First-principles data

Bi2TeSeS [C2/m]
functional: LDA
remark: doubtful: it includes the strain energy of another functional's geometry
enthalpy of formation: -0.34 eV atom⁻¹

GaAlOs4La4 [C2]
functional: r2SCAN
electronic DOS in a window of about ±0.2 eV centered on the Fermi energy: 0.787 states/eV per atom

ZrNiGe4 [P4/mmm]
functional: AM05
electronic DOS in a window of about ±0.2 eV centered on the Fermi energy: 0.448 states/eV per atom

lead borophosphate [P3_221]
functional: r2SCAN
lowest photon energy hν with α ≥ 10 μm⁻¹: 5.514 eV
reflectivity at 589 nm: 9.389 %
index of refraction at 589 nm: 1.883
absorption index k at 589 nm: 0.000
index of refraction at 193 nm: 2.389
absorption index k at 193 nm: 0.511

ZnMnAsO [P4/nmm], spins up-up-down-down
functional: PBEsol
max. atomic spin moment m_s: 3.726 μ_B
energy relative to the ferromagnetically initialized state: 0.307 meV per Mn atom
electronic DOS in a window of about ±0.4 eV centered on the Fermi energy: 0.486 states/eV per atom

InBa [I4/mmm]
functional: HSE06
volume: 37.8 A^3/atom

NbMn2MgO6 [P1]
functional: HSE12
computed band gap: 3.52 eV

Ag3RbF6 [Cmmm]
functional: SevenNet-l3i5 (machine-learned potential)
remark: without LO-TO splitting
highest optical phonon frequency at Γ: 372 cm^-1

NaCaTlSn [F-43m]
functional: r2SCAN
unit-cell parameter a: 7.623 angstrom
ρ: 5.791 g cm⁻³
mean distance to the closest neighbouring atom: 3.301 angstrom

Fe2AlGe [Fmm2]
functional: PBEsol
electronic DOS in a window of about ±0.4 eV centered on the Fermi energy: 0.898 states/eV per atom
spin polarisation in the vicinity of the Fermi level: -7.04 %
max. atomic spin moment m_s: 0.082 μ_B
relative energy taking the P4/mmm atomic ordering with 67% unlike-species pairs as zero: -4.977 meV per atom

Al3Co2W3 [P-62m], +2.4% (11-20) biaxial strain, out-of-plane dimension fixed
functional: HSE06
computed band gap: 0.00 eV

OsRbF6 [R-3m]
functional: PBEsol
c44: 4.76 GPa
max. atomic spin moment m_s: 2.074 μ_B
ν (Hill average): 0.308
longitudinal sound velocity v_l (polycrystalline): 2.351 km s⁻¹
transverse wave speed c_T in a polycrystalline solid: 1.238 km s⁻¹
Debye temperature Θ_D from the average sound velocity: 161.5 K

C16H4Br4N4 [P-1]
functional: HSE06+D3
computed band gap: 2.27 eV

Ruddlesden–Popper Ti2Sr3O7, (100) biaxial strain, ε = +1.5%
functional: HSE06
computed direct gap E_g,dir: 3.718 eV
energy difference ΔE with respect to the unstrained lattice: 5.087 meV per atom
average in-plane stress (σ_xx + σ_yy)/2 (tensile > 0): 4.449 GPa

C7H7NO2S4 [P2_1/c], under 1 GPa pressure
functional: HSE06+D3
unit-cell parameter a: 6.116 angstrom
lattice parameter b: 3.967 angstrom
unit cell dimension c: 39.79 angstrom
ρ: 1.826 g cm⁻³
mean distance to the closest neighbouring atom: 1.255 angstrom
minimum first-shell coordination distance d_min of S: 1.708 angstrom
lab value: C7H7NO2S4 (P21/c): a = 6.239, b = 3.993, c = 40.372 Å (100 K, synchrotron powder X-ray diffraction, on the paper's own axes)

Cd2Mg2TeSe3 [Cm]
functional: PBEsol
remark: doubtful
directional harmonic mean hole mass ⟨1/m_h*⟩⁻¹: 0.617 mₑ